Simulation summary

compound & symmetry & case & measured & functional & remark & average volume per atom [Å^3/atom] \\
\hline
InAuSb$_2$ & P-4m2 & - & - & SCAN & - & 31.2 \\
NbZr$_3$O$_8$ & Pmmm & - & - & DFT (PBEsol) & - & 10.6 \\
NbTi$_3$Si$_2$Ge$_2$ & Pmm2 & (001)-plane biaxial strain: +1.6% & - & DFT (PBEsol) & - & 15.7 \\
LiAlSi$_2$N$_4$ & I-4 & - & - & DFT (PBE) & - & 9.8 \\
zirconium cobalt hydride & Cmcm & FM state & - & vdW-DF-C09 & doubtful & 7.7 \\
ReO3-type tungsten trioxide & - & (110)-plane biaxial strain: +0.8% & unstrained WO3 (P21/c): volume = 13.22 Å³/atom (diffraction) & PBE+rVV10L & - & 14.2 \\
MoPb$_2$ & P6$_4$22 & -0.75% axial strain in the [1-100] direction & - & EAM (force field) & - & 25.4 \\
Ti4TaC2N3 & R3m & - & - & GFN1-xTB (tight binding) & - & 9.0 \\
Hf$_2$Ag & Cmmm & - & - & DFT (PBEsol) & - & 19.5 \\
Cs$_2$K$_4$Co$_2$O$_5$ & P4$_2$/mnm & - & - & PBE+U & - & 21.7 \\
WGeO4 & Cmmm & - & - & DFT (PBEsol) & - & 10.3 \\
InGaN2 & P3m1 & - & - & GFN1-xTB (tight binding) & - & 15.0 \\